First-principles data

Compound	Symmetry	Case	Functional	Remark	Result	experiment
(110) tetragonal NiAu2 surface	I4/mmm, no. 139	10.0 Å thick layer	PBEsol	-	nearest-neighbor distance averaged over all atoms 2.584 Å; extent of the slab's atomic coordinates along the surface normal 8.103 Å; minimum interatomic distance 2.539 Å	-
cubic MoIr7	Fm-3m, no. 225	neutral Mo-on-Ir antisite (Mo_Ir) (next to 12 Ir), 32-site supercell	PBEsol	-	density of states within about 0.4 eV of the Fermi energy 0.805 states/eV per atom	-
hexagonal Ta2V3Rh	P63/mmc, no. 194	Hf atom occupying a Ta lattice site (Hf_Ta), 1/12 substitution	PBEsol	-	ΔE_sub -0.13 eV	-
orthorhombic MgLa3Pt2AuIn2	Amm2, no. 38	Ge atom occupying an In lattice site (Ge_In), 1/8 substitution	PBEsol	-	ΔE_sub -0.04 eV	-
Pd2AlS3	Cm	-	PBEsol	-	E_f -0.60 eV/atom	-
(100) tetragonal V2Pd surface	P4/nmm, no. 129	7.4 Å thick layer	r2SCAN	doubtful	nearest-neighbor distance averaged over all atoms 2.535 Å; extent of the slab's atomic coordinates along the surface normal 6.159 Å; minimum interatomic distance 2.469 Å	-
HfTi3Se8	P1	-	HSE06	-	mean bond length at the Ti site for 7-fold coordination 2.636 Å	-
orthorhombic Zr3SnSi	Cmmm, no. 65	-	PBEsol	-	density of states within about 0.4 eV of the Fermi energy 0.736 states/eV per atom	-
(010) monoclinic NdSBr surface	P21/c, no. 14	7.0 Å thick layer	PBEsol	-	valence band maximum below the vacuum level 3.69 eV	-
monoclinic HfSe2	C2/m, no. 12	-	HSE06+D3(BJ)	-	calculated energy band gap 0.79 eV	HfSe2 (P-3m1): band gap = 1.0 eV (295 K, scanning tunnelling spectroscopy)
Mg2NiIn8	P4/mmm	neutral Mg vacancy, 33-atom cell, from the pure elements	PET-OMat-S (machine-learned potential)	-	defect formation enthalpy ΔHf 0.21 eV	-
(101) tetragonal Ti5AlSb2 surface	I4/mcm, no. 140	9.2 Å thick layer	HSE06	-	density of states within about 0.2 eV of the Fermi energy 0.575 states/eV per atom	-
Ba3SiO	Pnma	S substituting for O, 1 in 8	r2SCAN+D3(BJ)-ATM	-	ΔE_sub 1.66 eV	-
orthorhombic NaBaNb2O6	Cmmm, no. 65	neutral Nb self-interstitial (Nb_i), 30-site supercell	r2SCAN	-	maximum change in position of a host atom 0.849 Å	-
trigonal Na2Nb2Se3S	P3m1, no. 156	neutral Se vacancy (V_Se) (site 3 of 3), pure-element reservoirs, 32-atom supercell	AM05	doubtful: it includes the strain energy of another functional's geometry	defect formation enthalpy ΔHf 4.02 eV	-
monoclinic TlIn3Ga4C6	Pm, no. 6	-	r2SCAN	-	E_f 0.81 eV/atom	-
orthorhombic Ti2Pt2InBi	Fdd2, no. 43	Au atom occupying a Pt lattice site (Au_Pt), 1/8 substitution	HSE06	doubtful	calculated max. energy gap near EF 0.749 eV	-
D022 VAl3	I4/mmm, no. 139	W atom occupying an Al lattice site (W_Al) (site 2 of 2), 3.7% W doping	r2SCAN	-	density of states within about 0.4 eV of the Fermi energy 0.374 states/eV per atom	-
Sc4TiAs5	-	(100)-oriented film, roughly 8 Å in thickness, corresponding to a {310} face of the cubic parent	HSE12s	-	work function Φ 3.96 eV	-
spinel Sc2CdS4	-	-	LDA	-	calculated max. energy gap near EF 0.737 eV; calculated highest occupied to lowest unoccupied eigenvalue gap 0.737 eV	band gap = 2.3 eV (spinel)
cubic SrCa3Mg	Pm-3m, no. 221	Zn atom occupying a Mg lattice site (Zn_Mg), 1/6 substitution	HSE06	-	density of states within about 0.4 eV of the Fermi energy 0.836 states/eV per atom	-
(100) tetragonal YScInN3 surface	P4/nmm, no. 129	9.9 Å thick layer	HSE06	-	calculated direct band gap 1.342 eV	-
(10-11) rhombohedral Ag2Cu2In surface	R-3m, no. 166	10.0 Å thick layer	r2SCAN	-	nearest-neighbor distance averaged over all atoms 2.599 Å; extent of the slab's atomic coordinates along the surface normal 9.061 Å; minimum interatomic distance 2.387 Å	-
tetragonal Nb3B2	P4/mbm, no. 127	N atom occupying a B lattice site (N_B), 1/12 substitution	r2SCAN	-	lattice parameter a 6.183 Å; length of lattice vector c 3.295 Å; mean nearest-neighbor distance dNN of the dopant site 1.793 Å; ΔV/V (per-atom volumes) -0.717 %	-